Computed values

Experiment gives Si (Ia-3) a band gap of 0.03 eV (far-infrared transmission). With r²SCAN, we obtain for Si (Ia-3, #206) a calculated band gap of 0.00 eV.
In experiments on unstrained SiO2 (hexagonal, P3121), the band gap is 8.9 eV (direct). Calculations on SiO2 (P1, #1) (uniaxial strain ε = +2% along [100]) with HSE06 yield a calculated band gap of 7.53 eV.
Calculations on V2Pt3 (Cmcm, #63) with PBEsol+SOC yield a calculated band gap of 0.00 eV.
Calculations on C2Cl4N3P (Cmcm) (at 2 GPa) with HSE06+D3 yield a calculated band gap of 4.73 eV.